Simulation summary

According to HSE06, neutral antisite Mg on the In sublattice in GaIn$_{3}$Mg$_{2}$O$_{8}$ (R-3m) (56-atom cell) has a calculated widest gap near the Fermi level of 3.374 eV, a calculated gap between filled and empty levels of 0.054 eV, a net spin moment of the cell of 1 μB and a largest spin moment on one atom of 0.117 μB.

In the lab, undoped Mg3N2 (Ia-3) shows a band gap of 2.8 eV. At the RS-DDH level, a neutral Mg monovacancy (site 4 of 5) in anti-B-sesquioxide-type magnesium nitride (45-atom cell) shows a calculated widest gap near the Fermi level of 1.618 eV, a calculated gap between filled and empty levels of 0.000 eV, a net spin moment of the cell of 2 μB and a largest spin moment on one atom of 0.418 μB.

At the DD-r2SCANH level, BaV$_{2}$O$_{6}$ (barium metavanadate) (C2/m) shows a calculated widest gap near the Fermi level of 5.892 eV and a calculated gap between filled and empty levels of 5.892 eV.

At the PBE0-1/3 level, Ca replacing Mg (site 1 of 2) in InMg$_{2}$MoO$_{6}$ (R3) (1 in 8) (remark: doubtful: the run may have ended in a false, metastable or unconverged electronic or spin state) shows a calculated widest gap near the Fermi level of 1.885 eV and a calculated gap between filled and empty levels of 0.000 eV.

According to LDA, Cr substituting for Al in β-Al2TiO5 (Cmcm) (8.33% Cr) (remark: doubtful) has a calculated widest gap near the Fermi level of 1.570 eV.

As measured, undoped HfO2 (phase not stated) has a band gap of 5.8 eV (approximate value). According to OFR2, Sn replacing Hf in cotunnite hafnium oxide (Pnma) (1 in 8) has a calculated widest gap near the Fermi level of 2.903 eV and a calculated gap between filled and empty levels of 2.903 eV.

At the PBEsol level, a neutral Zr vacancy in BaZrSiO5 (C2/c) (32-atom cell) shows a calculated widest gap near the Fermi level of 3.372 eV and a calculated gap between filled and empty levels of 0.330 eV.

According to r2SCAN, Cd replacing Fe in FeO$_{3}$Rb$_{3}$ (C2/m) (1 in 4) (remark: doubtful) has a calculated widest gap near the Fermi level of 1.248 eV.

According to HSE06, neutral antisite Al on the B sublattice in AlAs$_{4}$BGa$_{2}$ (Cm) (48-atom cell) has a calculated widest gap near the Fermi level of 1.380 eV and a calculated gap between filled and empty levels of 1.380 eV.

At the r2SCAN level, neutral antisite W on the Y sublattice in LiYW$_{2}$O$_{8}$ (lithium yttrium tungstate) (P2/c) (48-atom cell) shows a calculated widest gap near the Fermi level of 2.625 eV and a calculated gap between filled and empty levels of 0.888 eV.

At the PBEsol level, stannite Cu2CdSiTe4 (I-42m) shows a calculated widest gap near the Fermi level of 0.348 eV and a calculated gap between filled and empty levels of 0.348 eV.

According to r2SCAN+rVV10, N replacing O (site 1 of 3) in GaO$_{3}$Y (C2/c) (1 in 24) (remark: doubtful) has a calculated widest gap near the Fermi level of 2.281 eV.

At the HSE06 level, CdMg$_{3}$Te$_{6}$Zn$_{2}$ (Cm) shows a calculated widest gap near the Fermi level of 2.349 eV and a calculated gap between filled and empty levels of 2.349 eV.

At the PBE0 level, a neutral O monovacancy (site 2 of 2) in CaMo$_{2}$O$_{8}$Sr (I-4m2) (36-atom cell) shows a calculated widest gap near the Fermi level of 3.049 eV and a calculated gap between filled and empty levels of 2.937 eV.

At the vdW-DF3-opt2 level, Br$_{6}$GeScTl (P312) shows a calculated widest gap near the Fermi level of 2.577 eV and a calculated gap between filled and empty levels of 2.577 eV.

At the r2SCAN0 level, stannite Cu$_{2}$HgSiTe$_{4}$ shows a calculated widest gap near the Fermi level of 1.576 eV and a calculated gap between filled and empty levels of 1.576 eV.

At the RS-DDH level, O replacing F in RhF$_{3}$ (rhodium trifluoride) (Fd-3m) (1 in 24) shows a calculated widest gap near the Fermi level of 3.514 eV, a calculated gap between filled and empty levels of 3.514 eV, a net spin moment of the cell of 1 μB and a largest spin moment on one atom of 0.573 μB.

At the r2SCAN level, neutral antisite Ti on the Ge sublattice in GeO$_{8}$Ti$_{2}$Zr (Cmm2) (48-atom cell) shows a calculated widest gap near the Fermi level of 2.189 eV and a calculated gap between filled and empty levels of 2.189 eV.

At the HSEsol level, Fe replacing Mo (site 2 of 4) in a sheet of Mo$_{4}$S$_{8}$Se$_{2}$Ti (1 in 8) (remark: doubtful: the run may have ended in a false, metastable or unconverged electronic or spin state) shows a calculated widest gap near the Fermi level of 0.538 eV and a calculated gap between filled and empty levels of 0.538 eV.

According to MS-B86bl, Mg3Y2Si3N8 (Pm) has a calculated widest gap near the Fermi level of 1.458 eV and a calculated gap between filled and empty levels of 1.458 eV.

At the TM level, ZnGa$_{2}$S$_{4}$ (zinc thiogallate) (P-42m) shows a calculated widest gap near the Fermi level of 2.275 eV and a calculated gap between filled and empty levels of 2.275 eV.

At the HSEsol level, As replacing S (site 1 of 3) in a sheet of Hf$_{2}$Pt$_{2}$S$_{3}$Se$_{5}$ (1 in 9) shows a calculated widest gap near the Fermi level of 1.059 eV, a calculated gap between filled and empty levels of 1.059 eV, a net spin moment of the cell of 1 μB and a largest spin moment on one atom of 0.333 μB.

At the r2SCAN+D3(BJ) level, a neutral Al interstitial in AlIn$_{4}$P$_{4}$Sb (Cm) (30-atom cell) shows a calculated widest gap near the Fermi level of 0.252 eV and a calculated gap between filled and empty levels of 0.000 eV.

According to GAM, LiCoC4O4 (P-43m, no. 215) has a calculated widest gap near the Fermi level of 3.812 eV and a calculated gap between filled and empty levels of 3.812 eV.

According to DD-RSH-CAM, Cl substituting for F (site 3 of 3) in SrCrF5 (C2/c) (1 in 20) has a calculated widest gap near the Fermi level of 8.473 eV, a calculated gap between filled and empty levels of 8.473 eV, a net spin moment of the cell of 12 μB and a largest spin moment on one atom of 2.928 μB.

In experiments on undoped ZnSnP2 (I-42d), the band gap is 1.62 eV. According to HSE06, Cu substituting for Sn in chalcopyrite ZnSnP2 (I-42d) (1 in 8) has a calculated widest gap near the Fermi level of 1.419 eV and a calculated gap between filled and empty levels of 0.000 eV.

According to HISS+SOC, Se replacing Zn in spinel zinc gallate (25% Se) has a calculated widest gap near the Fermi level of 2.995 eV and a calculated gap between filled and empty levels of 2.995 eV.

At the PBEsol level, CdPb$_{3}$S$_{2}$Se$_{2}$ (R-3m) shows a calculated widest gap near the Fermi level of 0.392 eV and a calculated gap between filled and empty levels of 0.392 eV.

At the r2SCAN level, C$_{27}$Nb$_{2}$Si$_{25}$ (I-4m2) (middle pair) (remark: doubtful: the moment doesn't fit the electron count, so bands are partly filled on this k-mesh) shows a calculated widest gap near the Fermi level of 1.727 eV and a calculated gap between filled and empty levels of 0.000 eV.

At the HSE06 level, a neutral Se monovacancy in MgS$_{5}$SeZn$_{5}$ (P3m1) (48-atom cell) shows a calculated widest gap near the Fermi level of 1.800 eV and a calculated gap between filled and empty levels of 1.800 eV.

At the r2SCAN50 level, HfGe2SiO8 (C2/m) shows a calculated widest gap near the Fermi level of 8.130 eV and a calculated gap between filled and empty levels of 8.130 eV.

Experiment gives undoped Ga2S3 (Cc) a band gap of 3.2 eV. At the DD-r2SCANH level, Se replacing Ga (site 2 of 2) in alpha′-gallium(III) sulfide (Cc) (8.33% Se) shows a calculated widest gap near the Fermi level of 1.359 eV, a calculated gap between filled and empty levels of 1.294 eV, a net spin moment of the cell of 1 μB and a largest spin moment on one atom of 0.329 μB.